We ran r²SCAN+rVV10 on the Fe-Ni compound Fe<sub>4</sub>Ni<sub>3</sub> in P-1 and found that its maximum local magnetic moment is 2.92 μB, its J<sub>s</sub> is 1.98 T, its absolute value of the spin polarization at E<sub>F</sub> is 60 % and its E(lowest non-FM order) − E(FM) is 51 meV per magnetic atom.
When BiZn4Cr3(P2O7)4 in P1 is calculated with r²SCAN+U, the maximum local magnetic moment is 3.15 μB, the J<sub>s</sub> is 0.00 T and the E(lowest non-FM order) − E(FM) is -1 meV per magnetic atom.
When the V-Ni compound VNi<sub>8</sub> in I4/mmm is calculated with GGA-PBEsol (remark: the magnetic order is undecided), the maximum local magnetic moment is 0.23 μB, the J<sub>s</sub> is 0.16 T, the absolute value of the spin polarization at E<sub>F</sub> is 42 % and the E(lowest non-FM order) − E(FM) is 1 meV per magnetic atom.
When TiIn<sub>31</sub>P<sub>32</sub> (titanium indium phosphide) in P-43m is calculated with r²SCAN (remark: the magnetic order is undecided), the maximum local magnetic moment is 0.73 μB, the J<sub>s</sub> is 0.01 T and the E(lowest non-FM order) − E(FM) is 0.0 meV per magnetic atom.
When Ti<sub>4</sub>In<sub>2</sub>C (titanium indium carbide) in I4<sub>1</sub>/amd is calculated with r²SCAN, the maximum local magnetic moment is 0.34 μB, the J<sub>s</sub> is 0.15 T, the absolute value of the spin polarization at E<sub>F</sub> is 34 % and the E(lowest non-FM order) − E(FM) is 7 meV per magnetic atom.
We ran r²SCAN+rVV10 on GdSI in Pmmn and found that its maximum local magnetic moment is 6.97 μB, its J<sub>s</sub> is 0.00 T and its E(lowest non-FM order) − E(FM) is -3 meV per magnetic atom.
We ran r²SCAN on CsMn<sub>2</sub>P<sub>2</sub> (cesium manganese phosphide) in I4/mmm and found that its maximum local magnetic moment is 3.51 μB, its J<sub>s</sub> is 0.00 T, its absolute value of the spin polarization at E<sub>F</sub> is 0.00 % and its E(lowest non-FM order) − E(FM) is -260 meV per magnetic atom. In experiments on CsMn2P2 (I4/mmm), the ordered moment is 2.94 μB (for Mn, 3.5 K, neutron powder diffraction).
We ran r²SCAN on ThIr2O6 in P-31m (remark: the magnetic order is undecided) and found that its maximum local magnetic moment is 0.48 μB, its J<sub>s</sub> is 0.20 T, its absolute value of the spin polarization at E<sub>F</sub> is 100 % and its E(lowest non-FM order) − E(FM) is 6 meV per magnetic atom.
We ran r²SCAN on cubic antiperovskite Mn<sub>3</sub>InN and found that its maximum local magnetic moment is 3.31 μB, its J<sub>s</sub> is 0.59 T, its absolute value of the spin polarization at E<sub>F</sub> is 12 % and its E(lowest non-FM order) − E(FM) is -101 meV per magnetic atom. Measurements on it find a saturation moment per atom of 0.618 μB (perovskite, ferromagnetic, per Mn atom).
When Ti2Ni3Be in P63/mmc is calculated with r²SCAN, the maximum local magnetic moment is 0.51 μB, the J<sub>s</sub> is 0.27 T, the absolute value of the spin polarization at E<sub>F</sub> is 27 % and the E(lowest non-FM order) − E(FM) is 17 meV per magnetic atom.
We ran r²SCAN on V<sub>9</sub>Te<sub>8</sub> (vanadium telluride) in P1 and found that its maximum local magnetic moment is 2.10 μB and its J<sub>s</sub> is 0.00 T.
We ran r²SCAN on Fe<sub>8</sub>Si (iron silicide) in I4/mmm and found that its maximum local magnetic moment is 2.74 μB, its J<sub>s</sub> is 2.28 T, its absolute value of the spin polarization at E<sub>F</sub> is 38 % and its E(lowest non-FM order) − E(FM) is 216 meV per magnetic atom.